First-principles data

- MgGeN2 (R3m), -1.5% biaxial strain in the (0001) plane: PBEsol Debye temperature ΘD from the average sound velocity 585.5 K
- AlB2-type VB2 (P6/mmm): r2SCAN Debye temperature ΘD from the average sound velocity 1166 K; vs lab value: Debye temperature 693 K (calorimetric, low-temperature heat capacity)
- hcp Sc (P63/mmc): PBEsol Debye temperature ΘD from the average sound velocity 380.1 K; vs lab value: Debye temperature 360 K (hcp)
- TaIrCu2 (P4/mmm): PBEsol Debye temperature ΘD from the average sound velocity 274.4 K
- SiGe (R-3m): PBEsol Debye temperature ΘD from the average sound velocity 450.3 K
- CaPd2P2 (Fmmm): PET-OMAD-S (machine-learned potential) Debye temperature ΘD from the average sound velocity 373.5 K; vs lab value: CaPd2P2 (I4/mmm): Debye temperature 278 K (single crystal, calorimetric, relaxation calorimetry)
- wurtzite InN (P63mc), +3% biaxial strain in the (0001) plane: PBEsol Debye temperature ΘD from the average sound velocity 373.8 K; vs lab value: unstrained InN (wurtzite, P63mc): Debye temperature 660 K (calorimetric, calorimetry)
- α-MoB2 (P6/mmm): PBEsol Debye temperature ΘD from the average sound velocity 766.5 K; vs lab value: MoB2 (phase not stated): Debye temperature 534 K (calorimetric, low temperature, acoustic modes only convention, low-temperature heat capacity)
- TaNbC2 (P-4m2): PBEsol Debye temperature ΘD from the average sound velocity 404.5 K
- hexagonal La2O2S (P-3m1), at 8 GPa: PBEsol Debye temperature ΘD from the average sound velocity 391.3 K
- InCu2Sb (P-6m2): PBEsol Debye temperature ΘD from the average sound velocity 268.3 K
- TaNb (Pm-3m): r2SCAN Debye temperature ΘD from the average sound velocity 249.8 K; vs lab value: Nb0.5Ta0.5 (alloy, Im-3m): Debye temperature 261 K
- TaMo2 (I4/mmm): PBEsol Debye temperature ΘD from the average sound velocity 396.3 K
- Al3BN2P2 (P-4m2): PBEsol Debye temperature ΘD from the average sound velocity 793.1 K